1. MoMn2FeB (space group Cmcm): r2SCAN total magnetic moment per atom 0.00 μ_B/atom
2. Rh14B5 (space group Cm): r2SCAN highest magnetic moment on any atom 0.36 μ_B, spontaneous magnetization 0.19 T, abs(P(EF)) 9 %, energy of the lowest non-ferromagnetic order relative to the ferromagnetic state 1 meV per magnetic atom
3. Fe3Al3Cr2O12 (space group R-3): r²SCAN+U crystallographic density Dx 4.79 g/cm^3, E_hull (compound itself excluded from the hull) 29 meV/atom
4. Mn2RhAu (space group I4/mmm): r2SCAN V/N 14.9 Å^3/atom
5. NaTiO(AsO4) (space group P21/c): r2SCAN total magnetic moment per atom 0.00 μ_B/atom
6. TlBa2TaO6 (space group I4/m): HSE06 calculated min. direct gap 3.99 eV
7. Fe2Se3 (space group Cmcm): r2SCAN calculated min. direct gap 0.88 eV
8. MnFeVO4 (space group Imma): r²SCAN+U calculated min. direct gap 0.93 eV
9. Sr2Mg(BO3)2 (space group C2/m): HSE06 calculated min. direct gap 6.52 eV [measured: optical gap 7.21 eV (single crystal, UV cut-off edge in transmission)]
10. TaTc3C (space group Pm-3m): r2SCAN enthalpy of formation -0.15 eV per atom
11. BaAuIn (space group P-62m): PBE total magnetic moment per atom 0.00 μ_B/atom
12. Rb2CoPdF6 (space group P4/mmm): r²SCAN+U enthalpy of formation -2.41 eV per atom
13. KNaPbCl6 (space group P-31c): r²SCAN+rVV10 average discharge voltage to a 1.5 V cutoff vs. Li metal 3.05 V, Li storage capacity down to 1.5 V 222 mAh/g, ΔV/V0 after Li uptake to a lower cutoff of 1.5 V -1 %
14. Cs2Co2O5 (space group I213): r²SCAN+U crystallographic density Dx 4.27 g/cm^3, E_hull (compound itself excluded from the hull) 106 meV/atom
15. TlAgSe (space group P4/nmm): AFQMC on cohesion (against r²SCAN) AFQMC correction to the cohesive energy 0.08 eV per atom
16. LaNb2VO6 (space group P1): r2SCAN enthalpy of formation -2.93 eV per atom